compound & symmetry & case & experiment & method & remark & result \\
\hline
beta-In$_2$S$_3$ & - & - & - & DFT (r2SCAN) & - & net magnetic moment μ 0.00 μB/atom \\
CaSi$_{16}$Y$_{15}$ & Cmm2, orthorhombic & - & - & DFT (r2SCAN) & - & formation energy -0.88 eV per atom \\
PdBe2 & Fddd & - & - & DFT (r2SCAN) & - & bulk modulus K 166 GPa \\
Ti5Ru6Al & Immm & - & - & DFT (r2SCAN) & - & ρ 8.49 g/cc; energy above the convex hull of competing phases -4 meV atom⁻¹; cohesive energy E$_c$ 6.26 eV per atom; Fermi-level density of states 0.23 per eV per atom \\
RbGd2CuS4 & Cmcm & - & - & DFT (r2SCAN) & - & bulk modulus K 56 GPa \\
CeGeRh$_2$Si & I4mm, tetragonal & - & - & DFT (r2SCAN) & - & ρ 8.46 g/cc; energy above the convex hull of competing phases -5 meV atom⁻¹; cohesive energy E$_c$ 5.71 eV per atom; Fermi-level density of states 0.65 per eV per atom \\
MgAl28O42 & P1 & no spin & - & DFT (r2SCAN) & - & formation energy -3.13 eV per atom \\
CaPd3 & Pm-3m & - & - & DFT (r2SCAN) & - & bulk modulus K 111 GPa \\
BeGe$_2$HgP$_4$ & I$\bar{4}$, tetragonal & - & - & DFT (r2SCAN) & - & elastic shear modulus 53 GPa; elastic modulus (E) 131 GPa \\
Ga$_3$MgSc$_5$(10$\bar{1}$0) slab & P6$_3$/mcm, hexagonal & - & - & RPBE & on the Sc2Ga side of (10−10), with the saddle 0.44 eV below the gas & DFT-RPBE H$_2$O dissociation barrier starting from the gas-phase molecule 0.00 eV \\
Al$_4$Cu$_7$Ga & P$\bar{1}$, triclinic & - & - & DFT (r2SCAN) & - & elongation of the crystal's equilibrium form 1.02; flatness of the minimum-surface-energy crystal shape 1.04; weighted surface energy of the Wulff shape 1.225 J/m^2; 5 nm particle formation energy -0.050 eV per atom; degree of sphericity of the equilibrium crystal habit 0.91 \\
AlTi3N2 & P63/mmc & - & - & DFT (r2SCAN) & - & formation energy -1.51 eV per atom \\
CrB-type AlHf & - & - & formation enthalpy = -79.79 kJ/mol (direct synthesis calorimetry) & DFT (r2SCAN) & - & formation energy -0.46 eV per atom \\
Ba3LaIn4 & P4/mmm & (103) surface & - & DFT-PBEsol & - & specific surface energy 0.62 J/m^2 \\
Lu2Hf2O7 & C2/m & - & - & DFT (r2SCAN) & - & average volume per atom 15.6 Å^3/atom \\
ordered Hg$_{0.6}$Zn$_{0.4}$Te$_{0.2}$S$_{0.8}$ & Imm2, orthorhombic & - & - & r²SCAN+rVV10 & - & ρ 6.78 g/cc; energy above the convex hull of competing phases 69 meV atom⁻¹; cohesive energy E$_c$ 2.49 eV per atom \\